When Li3Al (No. 194) is calculated with DFT-PBE, the net magnetization is 0.00 μB/atom.
We ran r2SCAN+rVV10 on AgPbAuO2 (C2/c) and found that its mass density is 10.55 g cm⁻³ and its E_coh is 3.77 eV/atom.
When Nb2S (P4/nmm) is calculated with r2SCAN+rVV10, the mass density is 7.03 g cm⁻³, the E_coh is 6.33 eV/atom and the density of states at the Fermi level is 0.677 per eV per atom.
When platinum diiodide (No. 148) is calculated with r2SCAN+rVV10, the ΔEf is -0.06 eV/atom. Experimentally, PtI2 (phase not stated) has a formation enthalpy of -0.0587 eV/atom (298.15 K).
We ran hybrid DFT (HSE06) on YBi2O4Cl (No. 123) and found that its ΔEf is -2.06 eV/atom.
We ran DFT-PBE on Rb3Cu8Se6 (No. 12) and found that its ΔEf is -0.45 eV/atom.
We ran DFT-PBEsol on Fe3GaF12 (R-3c) and found that its maximum atomic magnetic moment μ_max is 3.80 Bohr magnetons, its μ0M is 0.00 T and its energy by which FM order is favored over the best competing order is -209 meV per magnetic atom.
When Li5Cu10Al2Si3 (No. 139) is calculated with DFT (r2SCAN), the ΔEf is -0.21 eV/atom.
When Nd2Ge2O7 (C2/m) is calculated with DFT (r2SCAN), the ΔEf is -2.73 eV/atom.
We ran r2SCAN+U on Mn3O2F4 (No. 136) and found that its mean atomic volume is 11.8 Å³/atom.
When LiBS2O8 (Pc) is calculated with G0W0@r2SCAN, the minimum direct gap from r²SCAN-based G₀W₀ is 10.60 eV and the difference between the direct and fundamental band gaps (G0W0 from r2SCAN) is 0.02 eV.
We ran r2SCAN+rVV10 on CsMn2P2 (I4/mmm) and found that its maximum atomic magnetic moment μ_max is 3.47 Bohr magnetons, its μ0M is 0.00 T, its abs((N_↑ − N_↓)/(N_↑ + N_↓)) at EF is 0.0 % and its energy by which FM order is favored over the best competing order is -257 meV per magnetic atom. When it is measured, the ordered moment is 2.94 μB (for Mn, at 3.5 K, by neutron diffraction, on a powder).
We ran r2SCANh on Li4Cu2Se3 (No. 44) and found that its net magnetization is 0.00 μB/atom.
We ran DFT (r2SCAN) on NH4SnI3 (R3m) and found that its net magnetization is 0.00 μB/atom.
We ran DFT (r2SCAN) on Pt2RhSe6 (No. 162) and found that its net magnetization is 0.00 μB/atom.
We ran r2SCAN+rVV10 on Sr3C6Se2Cl2 (No. 164) and found that its net magnetization is 0.00 μB/atom.
When Sr2CrRuO6 (No. 36) is calculated with PBE+U, the ΔEf is -2.39 eV/atom.
When CsFe2(PO4)2 (No. 82) is calculated with DFT (r2SCAN), the energy by which FM order is favored over the best competing order is -8.5 meV per magnetic atom.
We ran r2SCAN with the coupling to phonons on BaCu2As2 (No. 139) and found that its linear specific heat coefficient at the r2SCAN level is 12.89 mJ/(mol K²).
We ran r2SCAN+D4 on Y2NI2F (No. 49) and found that its mass density is 5.19 g cm⁻³ and its signed distance to the hull of all other phases (positive above) is -38 meV per atom.
We ran DFT-PBE on Cr2GeAs (P21) and found that its mass density is 7.60 g cm⁻³, its signed distance to the hull of all other phases (positive above) is 102 meV per atom, its E_coh is 3.77 eV/atom and its density of states at the Fermi level is 0.77 per eV per atom.
When MgTi2Sn (No. 225) is calculated with DFT (r2SCAN), the mass density is 5.37 g cm⁻³, the signed distance to the hull of all other phases (positive above) is 249 meV per atom, the E_coh is 3.63 eV/atom and the density of states at the Fermi level is 1.12 per eV per atom.
When Rb2U3O10 (No. 139) is calculated with DFT (r2SCAN), the mean atomic volume is 15.3 Å³/atom.
We ran r2SCAN+rVV10 on TlAuI3 (No. 14) and found that its mean atomic volume is 36.7 Å³/atom.
We ran r2SCAN+rVV10 on Ca2CrRuO6 (P21/c) and found that its net magnetization is 0.00 μB/atom.
We ran r2SCAN+D4 with independent particles and HSE06's gap, at long wavelengths on beta-tetraphosphorus pentasulfide (gap: HSE06, wavelength: 589, thickness: 500) and found that its zero-frequency IPA refractive index n(0) is 2.45 and its static birefringence Δn (IPA) is 0.213.
We ran DFT (r2SCAN) on tetragonal dimolybdenum boride (NM calculation) and found that its shear modulus of elasticity is 157 GPa and its modulus of elasticity in tension is 402 GPa.
We ran DFT (r2SCAN) on PtCu2Zn5 (No. 139) and found that its mass density is 10.20 g cm⁻³, its E_coh is 2.86 eV/atom and its density of states at the Fermi level is 0.249 per eV per atom.
We ran r2SCAN+U on zinc difluoride (No. 122) and found that its mean atomic volume is 23.4 Å³/atom. Experiment gives ZnF2 (P42/mnm) a volume of 11.56 Å³/atom (293 K, diffraction).
When Ga2AlTe3 (Cm) is calculated with r2SCAN+rVV10, the calculated band gap is 1.38 eV.
We ran HSE06+D3 on Na2PdO3 (C2/m) and found that its calculated min. direct gap is 3.14 eV, its mass density is 5.28 g cm⁻³ and its signed distance to the hull of all other phases (positive above) is -136 meV per atom. When Na2PdO3 (hexagonal, α-NaFeO2 type, R-3m) is measured, the density is 4.92 g/cm³ (X-ray density, X-ray diffraction).
We ran DFT (r2SCAN) on EuW2Si2C (No. 123) and found that its bulk modulus is 176 GPa.